First-principles data

[PET-OMat-S (machine-learned potential)] TiAg₂ (space group P4/nmm, no. 129): atomic volume = 17.6 Å^3/atom
[hybrid DFT (HSE06)] rhombohedral bismuth ferrite, biaxially strained by +1% in the (10-10) plane (remark: without LO-TO splitting): ω_max(Γ) = 673 1/cm; vs experimental value: unstrained BiFeO3 (R3c): highest zone-centre phonon 598.84 cm⁻¹ (E mode, highest Raman-active mode)
[DFT-PBEsol] Sr₂Sn₂AsP (space group Pm, no. 6): density of electronic states g(E) within roughly 0.4 eV on either side of the Fermi level = 0.418 states/eV per atom, highest phonon frequency at q = 0 for the cell used in the calculation = 262.5 1/cm
[PET-MAD-S 1.6 (machine-learned potential)] AgCu2Al (space group Ama2): arithmetic mean of the Voigt and Reuss shear moduli = 49.11 GPa, Hill-averaged Young's modulus = 129.8 GPa, Hill-averaged Poisson ratio = 0.322, longitudinal sound velocity vl (polycrystalline) = 4.839 km s⁻¹, S-wave velocity of the polycrystalline material = 2.480 km s⁻¹, θD from the mean sound velocity = 346.3 K
[DFT (r2SCAN)] ScRhCu₂ (space group P4/mmm, no. 123): atomic volume = 13.9 Å^3/atom
[RPA@r2SCAN] Si5Ge3 (space group Cm): enthalpy of mixing ΔH_mix with respect to pure P63/mmc silicon and P63/mmc germanium = 1.487 meV per atom
[SevenNet-0 (machine-learned potential)] BaAu₂Sn (space group R-3m, no. 166): formation enthalpy = -0.65 eV/atom
[vdW-DF2] Sn₂CP₄ (space group Aea2, no. 41): formation enthalpy = 0.28 eV/atom
[evGW0@r2SCAN] tetradymite-type Sb₂SeTe₂: calculated band gap = 0.31 eV; vs experimental value: band gap 0.34 eV (296 K, optical transmission)
[DFT (r2SCAN)] RhAsS (space group P2₁3, no. 198): min. optical phonon freq. at Γ (imag. as negative) = 146.2 1/cm, average high-frequency dielectric constant = 16.80, mean long-wavelength refractive index = 4.099, birefringence Δn (ne − no) = 0.000
[optB88-vdW] SrGa₂H₂ (space group P-3m1, no. 164): formation enthalpy = -0.48 eV/atom
[PET-OMAD-S+D3(BJ) (machine-learned potential)] KLi₂Sb (space group R-3m, no. 166) (remark: without LO-TO splitting): ω_max(Γ) = 391 1/cm
[SOGGA] Mg2Cd2S3Se (space group R3m): atomic volume = 24.3 Å^3/atom
[DFT-PBEsol] Sc₄Rh₄TeS₃ (space group P-43m, no. 215): arithmetic mean of the Voigt and Reuss shear moduli = 39.11 GPa, Hill-averaged Young's modulus = 106.6 GPa, highest phonon frequency at q = 0 for the cell used in the calculation = 296.6 1/cm, E_mix (ref. ScRhTe and ScRhS, both F-43m) = 40.37 meV per atom, Hill-averaged Poisson ratio = 0.363, longitudinal sound velocity vl (polycrystalline) = 5.329 km s⁻¹
[DFT-PBEsol] YTeF (space group P6₃mc, no. 186), at the lattice parameters of YSeF: min. optical phonon freq. at Γ (imag. as negative) = -30.09 1/cm, average high-frequency dielectric constant = 7.304, mean long-wavelength refractive index = 2.703
[DFT-PBEsol] Sr₃Li₂Mg₂P₄ (space group P-3m1, no. 164): atomic volume = 22.1 Å^3/atom
[DFT (r2SCAN)] Au2HgGeS2Te2 (space group Fmm2) (remark: doubtful: the gap is so narrow that the bands may be crossed or inverted): calculated minimum vertical band gap = 0.065 eV
[DFT-PBEsol] Si₃C (space group P-4m2, no. 115), biaxially strained by +1.6% in the (001) plane (remark: doubtful): free-carrier plasma energy in the c direction = 1.267 eV
[DFT-PBEsol] Nb₄Co₃Ir (space group I4/mmm, no. 139): atomic volume = 14.2 Å^3/atom
[DFT-PBEsol] Mg3La (space group Fm-3m): arithmetic mean of the Voigt and Reuss shear moduli = 27.61 GPa, Hill-averaged Young's modulus = 67.26 GPa, c11 = 62.49 GPa, c12 = 28.42 GPa, c44 = 38.15 GPa, Hill-averaged Poisson ratio = 0.218
[hybrid DFT (HSE06)] Ca₄RuN₄ (space group P-1, no. 2): formation enthalpy = -0.59 eV/atom
[HSEsol] 2H-copper aluminum oxide: atomic volume = 9.7 Å^3/atom; vs experimental value: volume 9.99 Å³/atom (diffraction)
[PET-OMat-S (machine-learned potential)] Co₂CuAl (space group I4/mmm, no. 139): B0 = 158 GPa
[DFT (r2SCAN)] Ba₃SiO (space group Imma, no. 74), pressure: 4.5 GPa: maximum first-shell bond length around oxygen = 2.665 Å, relative change in volume ΔV/V0 = -8.647 %